Simulation summary

At the PBEsol level, Au3Zn in R-3m (remark: without LO-TO splitting) shows a top zone-centre optical mode of 218 cm-1.

At the PBE level, an ultrathin sheet of gallium(II) sulfide (remark: without LO-TO splitting) shows a top zone-centre optical mode of 358 cm-1.

According to MACE-MPA-0 (machine-learned potential), ordered Pt2Ge0.5Si0.5 in C2/m, #12 (remark: without LO-TO splitting) has a top zone-centre optical mode of 353 cm-1.

According to r2SCAN, an ultrathin sheet of TaSnTe4 (remark: without LO-TO splitting) has a top zone-centre optical mode of 178 cm-1.

According to PET-MAD-S 1.6+D3(BJ) (machine-learned potential), ordered BaZr0.5Ti0.5O3 in Amm2, #38 (-1% isotropic strain within the (100) plane) (remark: without LO-TO splitting) has a top zone-centre optical mode of 690 cm-1.

At the SevenNet-l3i5 (machine-learned potential) level, ordered Mg0.5Zn0.5GeO3 in C2/c, #15 (remark: without LO-TO splitting) shows a top zone-centre optical mode of 779 cm-1.

According to PBE+D3(BJ), TaNbW2S4Se4 in P-6m2 (+0.8% biaxial strain in the (0001) plane) (remark: without LO-TO splitting) has a top zone-centre optical mode of 393 cm-1.

According to PET-MAD-S 1.6 (machine-learned potential), VZr2NbSi4 in Pmmm, #47 (remark: without LO-TO splitting) has a top zone-centre optical mode of 373 cm-1.

At the MACE-MPA-0 (machine-learned potential) level, GaSbAs2 in R3m, #160 (with the lattice vectors of GaAlAs2) (remark: without LO-TO splitting) shows a top zone-centre optical mode of 183 cm-1.

At the LDA+SOC level, Al2AsBi in P3m1 (remark: without LO-TO splitting) shows a top zone-centre optical mode of 345 cm-1.

According to PET-OMat-S (machine-learned potential), hcp Rh in P63/mmc (remark: without LO-TO splitting) has a top zone-centre optical mode of 242 cm-1.

At the SevenNet-l3i5 (machine-learned potential) level, K4PbP2 in R-3m (remark: without LO-TO splitting) shows a top zone-centre optical mode of 265 cm-1.

At the PBE level, VTaC2 in P4/mmm, #123 (remark: without LO-TO splitting) shows a top zone-centre optical mode of 676 cm-1.

Measurements on unstrained GeO2 (rutile-type, P42/mnm) find a highest zone-centre phonon of 873 cm⁻¹ (300 K, micro-Raman spectroscopy). At the LDA level, cristobalite-type germanium dioxide in P4_12_12, #92 (+2.4% isotropic strain within the (001) plane) (remark: without LO-TO splitting) shows a top zone-centre optical mode of 923 cm-1.

Experimentally, unstrained Cs2AgBiBr6 (Fm-3m) has a highest zone-centre phonon of 175 cm⁻¹ (single crystal, Raman spectroscopy at 532 nm). According to PBEsol, cesium silver bismuth bromide in Fm-3m, #225 (uniaxial [111] strain of -1.5%) (remark: without LO-TO splitting) has a top zone-centre optical mode of 176 cm-1.

At the LDA level, B2NP in R3m, #160 (remark: without LO-TO splitting) shows a top zone-centre optical mode of 1005 cm-1.

At the r2SCAN level, a sheet of ZrPI (+3% biaxial strain in its plane) (remark: without LO-TO splitting) shows a top zone-centre optical mode of 288 cm-1.

According to EAM (force field), FeCoPt in P3m1, #156 (remark: without LO-TO splitting) has a top zone-centre optical mode of 274 cm-1.

At the SevenNet-l3i5 (machine-learned potential) level, Nb2AlN3 in P-6m2 (remark: without LO-TO splitting) shows a top zone-centre optical mode of 763 cm-1.

According to MEAM (force field), alpha-Ti in P63/mmc (+0.5% biaxial strain in the (0001) plane) (remark: without LO-TO splitting) has a top zone-centre optical mode of 215 cm-1.

At the LDA level, B2NAs in P-6m2, #187 (remark: without LO-TO splitting) shows a top zone-centre optical mode of 1221 cm-1.

At the PBEsol level, pyrite-type platinum dibismuthide in Pa-3, #205 (remark: without LO-TO splitting) shows a top zone-centre optical mode of 145 cm-1.

According to r2SCAN, L12 lanthanum tristannide (uniaxial [001] strain of +1.5%) (remark: without LO-TO splitting) has a top zone-centre optical mode of 141 cm-1.

According to PBEsol, TaNbP2 in Pmm2 (remark: without LO-TO splitting) has a top zone-centre optical mode of 394 cm-1.